Computed values

With PBEsol, we obtain for the (100) facet of AuAsTe (C2/m, #12) (film thickness 5.7 Å) a surface energy σ of 0.41 J/m². Calculations on HfFeRhIn (F-43m, #216) with r²SCAN yield a density of electronic states g(E) within roughly 0.4 eV on either side of the Fermi level of 0.342 states/eV per atom. With PBEsol, we obtain for In_Nb in rhombohedral perovskite KNbO3 (1 out of 7) (remark: doubtful) a total magnetization of the cell of 1.999 μB. With SOGGA, we obtain for the (100) facet of BeAg2SnTe4 (I-42m, #121) (film thickness 15.1 Å) an ionization potential (IP) of 4.73 eV. Calculations on Ti15In6Bi2As (Fmmm) with HSE12 yield a calculated band gap of 0.00 eV. Calculations on the (11-20) surface of Fe2PtNi (R-3m) (7.8 Å film) with PBEsol yield a magnetic moment per atom of 1.67 μ_B/atom. With r²SCAN, we obtain for V3Ag2SbS6 (P-62m, #189) an a-axis length of 5.481 Å and a lattice parameter c of 8.116 Å. With rVV10, we obtain for YGaCl4 (C2/m, #12) a cell volume per atom of 28.8 A^3/atom. With HSE06, we obtain for Si substituting for Zn in chalcopyrite ZnSnAs2 (I-42d) (1 in 10) (remark: doubtful: it includes the strain energy of another functional's geometry) an energy of substitution of 2.58 eV. With PBEsol, we obtain for the (010) facet of SrH2PbO2Br2 (Cm, #8) (film thickness 4.0 Å) a calculated lowest direct band-gap energy E_dir of 3.216 eV. Calculations on LuCuSrSe3 (Cmcm, #63) with LDA (remark: doubtful: it includes the strain energy of another functional's geometry) yield a formation energy of -1.55 eV per atom. With r²SCAN, we obtain for LiYbPb (P-6m2, #187) an a-axis length of 4.868 Å, a lattice parameter c of 10.82 Å, a crystallographic density D_x of 8.687 g cm⁻³, a mean NN distance of 2.960 Å and a minimum nearest-neighbour distance of 2.811 Å. Experimentally, it has a = 4.918, c = 10.921 Å (293 K, diffraction). Calculations on Nb2FeNiSn2 (I-42d) with HSE06 yield a calculated band gap of 0.64 eV. With vdW-DF2, we obtain for Cu_Ni in Li2NiO6I (R3, #146) (1 out of 4) a density of electronic states g(E) within roughly 0.4 eV on either side of the Fermi level of 0.269 states/eV per atom, a spin polarization near E_F of 34.18 %, a total magnetization of the cell of 4.744 μB and a maximum local spin moment of 0.812 μB. Calculations on BaPb2PdO4 (I4/mmm) with PBEsol yield a calculated band gap of 0.00 eV. Calculations on TiHf8 (P6/mmm, #191) with PET-OMAD-S (machine-learned potential) yield a C44 of 27.97 GPa, a largest normal-mode wavenumber at the simulation cell's Brillouin-zone center of 151.0 cm-1, a Poisson's ratio (Voigt–Reuss–Hill average) of 0.320, a polycrystalline longitudinal sound velocity of 3.503 km/s, a speed of sound (shear waves, polycrystal) of 1.802 km/s and a Debye characteristic temperature from elastic data of 217.9 K.